DFT results

intermetallic MgLiSn (F$\bar{4}$3m), +3% uniaxial strain parallel to [111] / DFT-PBEsol / computed band gap 0.00 eV
tantalum nitride Ta$_3$N$_5$ (Imm2) / DFT-PBEsol / volume 11.4 Å³ per atom [measured: Ta3N5 (Cmcm): volume 12.73 Å³/atom (diffraction)]